Simulation summary

PdNiInSn (space group P4mm), -3.6% uniaxial strain along [001]
functional: r²SCAN
volume per atom: 18 Å³ per atom

V₆WSi (space group Pm-3, No. 200)
functional: LDA
DOS near EF (about ±0.2 eV): 0.846 states/eV per atom

CV₂ (space group P-3m1, No. 164)
functional: r²SCAN
bulk modulus: 238 GPa

Ga5As4Sb (space group R-3m)
functional: PET-OMAD-S (machine-learned potential)
lowest optical phonon frequency at Γ (imaginary shown as negative): 39.32 cm⁻¹

Nb₃MoRu₂ (space group P4/mmm, No. 123), -1.5% [001] uniaxial strain
functional: MS0
strain energy: 4.651 meV per atom
tension-positive uniaxial stress: -4.474 GPa

AgCuAuSn (space group Pmmm, No. 47)
functional: HSE06
computed band gap: 0.0 eV

UOsB₄ (space group Cmmm, No. 65)
functional: HSE06
computed band gap: 0.0 eV

HfN (space group P6₃/mmc, No. 194), input structure in space group P63/mmc
functional: PBEsol
DOS near EF (about ±0.2 eV): 0.256 states/eV per atom
Voigt–Reuss–Hill shear modulus: 173.7 GPa
isotropic Young's modulus in the Voigt–Reuss–Hill (VRH) scheme: 433.0 GPa
elastic stiffness c11: 552.9 GPa
elastic stiffness c12: 155.0 GPa
elastic stiffness c13: 140.9 GPa
experimental value: HfN (NaCl type, Fm-3m): Young's modulus = 464 GPa; HfN (cubic, Fm-3m): shear modulus = 202 GPa

TiMnIrPt (space group Pmmm, No. 47)
functional: MACE-MPA-0 (machine-learned potential)
volume per atom: 15 Å³ per atom

β-Sn
functional: revTPSS
computed band gap: 0.0 eV
experimental value: band gap = 0 eV (a metal, no gap)

La₂NiCu (space group P2₁/m, No. 11)
functional: OFR2
computed band gap: 0.0 eV

WSBr₄ (space group P-1, No. 2), under 0.5 GPa pressure
functional: HSE06+D3
distance from Br to its farthest first-shell neighbor: 2.482 Å
volume change: -8.534 %